DFT results

When trigonal Ce1 O6 Th2 (P-3m1) is calculated with r2SCAN+U, the cell volume per atom is 14 Å^3/atom.
When triclinic C2 Cl3 O2 Pt2 (P1) (non-spin-polarized) is calculated with r2SCAN+D4, the calculated band gap is 1.8 eV.
We ran GGA-PBE on KMnO4 (I-42m) and found that its cell volume per atom is 19 Å^3/atom. Experimentally, KMnO4 (Pnma) has a volume of 16.20 Å³/atom (diffraction).
We ran GGA-PBE on MAX-phase Ta2GaC and found that its ΔE_f is -0.5 eV atom⁻¹.
We ran r²SCAN on orthorhombic Fe2 P2 Zr1 (Pnma) (non-spin-polarized) and found that its incompressibility is 222 GPa.
When tetragonal Cu1 Fe1 Pt2 (I4/mmm) is calculated with r²SCAN, the cell volume per atom is 14 Å^3/atom.
We ran r2SCAN+rVV10 on Tl3LuNb2O8 (P-3m1) and found that its incompressibility is 58 GPa.
We ran r2SCAN+rVV10 on Mn5Se2S3 (R-3m) and found that its magnetic moment is 0.0 μB/atom.